Calculated properties

LiHoO2 (P2_1/c) by DFT-r2SCAN => cell volume per atom 13 Å³/atom
NdIO5 (C2/c), I(O) by the study of a defect (r2SCAN, against HSE06's band edges) => E_form (mid-gap Fermi level, growth conditions favoring the defect) 5.12 eV
inverse spinel Fe3O4 by DFT-r2SCAN => net spin moment 0.6 μB per atom [measured: saturation moment per atom 0.586 μB (approximate)]
Ca3Ni2O7 (Cmc2_1), double counting: following, kelvin: 600 by r2SCAN+DMFT at 600 K => smaller of the magnetic-ion shares of the valence and conduction band edge states in DMFT, taken as 0 when no gap exists or a wide band sets it 0.00 %
BaZnInPb2 (I4mm), (1 1 2) face by DFT-r2SCAN (remark: on the In side of (112), O next to Ba, H to Ba and In) => Ea(H2O* dissociation, r2SCAN) 1.14 eV, r²SCAN barrier height Eb for dissociative chemisorption of gaseous H2O 0.48 eV, transition-state (TS) energy for H2O splitting at the r2SCAN level 0.478 eV
HfTeO5 (P21/c) by r2SCAN, without spin-orbit coupling, over all directions => electron effective mass 0.84 m₀
MgAlSi (Pnma), (0 0 1) face by DFT-PBEsol => electron work function 3.8 eV
In12OsV3O28 (Imm2) by DFT-r2SCAN => calculated E_gap 0.9 eV
Hg3CdTe4 (P-43m) by the study of doping limits (r2SCAN, against HSE06's band edges) => E_CBM − E_pin for n-type doping -0.69 eV, p-type doping limit above the VBM -0.27 eV, lower of the n-type and p-type doping limits -0.69 eV
Ag7Al3 (Pmmn), (1 0 0) face by DFT-r2SCAN => γ_surf 1.0 J m⁻²
Mg2CdZnSe4 (I-42m) by G₀W₀@r2SCAN (with r2SCAN's spin-orbit coupling added) => calculated minimum direct band gap (G0W0+SOC) 3.18 eV, calculated difference between the direct and fundamental band gaps (G0W0+SOC) 0.00 eV
CoNiPt2 (P4/mmm), (1 0 3) face by DFT-r2SCAN => γ_surf 2.0 J m⁻²
Sc3Se2S2 (Cmmm) by DFT-r2SCAN => weighted surface energy of the Wulff shape 0.53 J m⁻², surface area fraction of the dominant form on the equilibrium crystal shape 66 %, Wulff shape flatness 1.025, elongation of the equilibrium crystal shape 1.2, ECS sphericity 0.83, 5 nm particle formation energy -1.988 eV per atom
ScBC (P63/mmc) by DFT-r2SCAN => cell volume per atom 9 Å³/atom
Co4Zn (I4/m) by DFT-r2SCAN => calculated density 8.78 g/cm^3, energy above the convex hull of competing phases 28 meV/atom, crystal binding energy relative to isolated atoms 4.07 eV per atom, electronic DOS g(EF) 0.78 per eV per atom
Ta3AlC (Cmcm), F(i) by revTPSS => single-atom fluorine binding energy in the host 1.00 eV, partial atomic volume of a single added F atom 7.0 Å³, net cell magnetic moment change ΔM for one added F atom 0.00 Bohr magnetons
Ba4Ge2O (P2_1/m) by r2SCAN+rVV10 => cell volume per atom 34 Å³/atom
CuGa2AsSe2 (I-4m2) by the study of doping limits (r2SCAN+rVV10, against HSE06's band edges) => E_CBM − E_pin for n-type doping 0.13 eV, p-type doping limit above the VBM -0.15 eV
TaSe3 (P2_1/m), (1 0 -2) face by r2SCAN+D4 => γ_surf 0.2 J m⁻²
NaCl-type LaBi by r2SCAN+rVV10 => cell volume per atom 36 Å³/atom
Cr2SnTeO8 (Cmmm), V(O)^× by r2SCAN+U => vacancy-induced change in total magnetic moment 0.00 Bohr magnetons
AsTeSe4 (C2/m), (2 0 1) face by r2SCAN+D3 => γ_surf 0.3 J m⁻²
Zn2SnSiP4 (I-4), Se(i) by the study of a defect (r2SCAN, against HSE06's band edges) => E_form (mid-gap Fermi level, growth conditions favoring the defect) 3.30 eV, interstitial formation energy at mid-gap (elemental reference) 2.49 eV
tetragonal HgO by DFT-r2SCAN => shear modulus G 12 GPa, Young modulus 36 GPa
Sr3(BO3)2 (Pnnm) by DFT-r2SCAN => energy gain upon hole self-trapping 0.70 eV, depth of the hole polaron level 1.89 eV
Tl3TaSe2S2 (P-42_1m), (1 1 0) face, against: GaAs by HSE06, as a correction to r2SCAN+rVV10 (remark: the crystal distorts in a learned potential) => HSE06-calculated ionization energy (IE) 5.73 eV, HSE06 electron affinity 2.75 eV
weberite-type Y3TaO7 (C222_1), ISPIN = 1 by DFT-r2SCAN => cell volume per atom 13 Å³/atom [measured: Y3TaO7 (C2221): volume 13.17 Å³/atom (diffraction)]
TlMo6S8 (R-3) by DFT-r2SCAN => calculated E_gap 0.0 eV [measured: band gap 0 eV (Mo6PbS8 type, a metal, no gap)]
Ag2MgSiTe4 (I-42m), Sb(Te) by the study of a defect (r2SCAN+rVV10, against HSE06's band edges) => E_form (mid-gap Fermi level, growth conditions favoring the defect) 1.49 eV
PdSe (P4_2/mbc), C(i) by r2SCAN, against HSE06's band edges => donor ionisation energy (EC − ED) 0.14 eV, ionisation energy of the defect's deepest level with respect to the closer band edge 0.14 eV
Ba15MoP48 (P1), no spin by r2SCAN+rVV10 => calculated E_gap 0.6 eV
Ca7Mg(O2)8 (P1) by r2SCAN0 => calculated E_gap 6.6 eV